Simulation summary

rhombohedral NiYScSiO$_6$ [#146] by DD-r2SCANH -> net magnetic moment μ 0.20 μB per atom
ErAuCu4 [F-43m], +2.4% biaxial strain in the (001) plane by DFT (PBEsol) -> net magnetic moment μ 0.42 μB per atom
LiFeO6Cl [P312] by TM -> net magnetic moment μ 0.22 μB per atom
tetragonal MoFe$_2$Si [#139] by r2SCAN meta-GGA -> net magnetic moment μ 0.48 μB per atom
tetragonal TaNi$_2$Cu [#139], at the lattice parameters of HfNi$_2$Cu by LAK -> net magnetic moment μ 0.02 μB per atom
tetragonal Ba$_2$MnO$_2$Cl$_2$ [#139], at the lattice parameters of Sr$_2$MnO$_2$Cl$_2$ by PBEsol+SOC -> net magnetic moment μ 0.65 μB per atom
tetragonal Sc$_2$MnFeAu$_8$ [#139] by v2-sregTM -> net magnetic moment μ 0.61 μB per atom
rhombohedral Zr$_2$VAl$_3$ [#166] by PBEsol+SOC -> net magnetic moment μ 0.06 μB per atom
ThCr2Si2-type LaCo2P2 [I4/mmm], at 6 GPa by DFT (PBEsol) -> net magnetic moment μ 0.17 μB per atom [observed: LaCo2P2 (I4/mmm): net moment 0.184 μB/atom (at 2 K, from Arrott plots of the magnetisation, on a single crystal)]
trigonal NbVS$_3$Te [#156] by rVV10 -> net magnetic moment μ 0.12 μB per atom
Ru2NiPtO8 [Immm] by PBEsol+SOC -> net magnetic moment μ 0.11 μB per atom
L21 MnCo$_2$Ge, (001) biaxial strain, ε = -1.5% by HSE06 hybrid DFT -> net magnetic moment μ 1.34 μB per atom [observed: unstrained MnCo2Ge (Fm-3m): saturation moment per atom 1.278 μB (saturation magnetisation)]
ScTiRuFe [F-43m] by rSCAN (remark: doubtful) -> net magnetic moment μ 0.17 μB per atom
TaV2MoSe6 [R3], at 5 GPa by PBEsol+SOC (remark: doubtful) -> net magnetic moment μ 0.27 μB per atom
Mo2Mn3Si [R-3m] by r2SCAN meta-GGA -> net magnetic moment μ 0.85 μB per atom
AuMnSb [P4/nmm] by r2SCAN meta-GGA (remark: not the ground state) -> net magnetic moment μ 1.48 μB per atom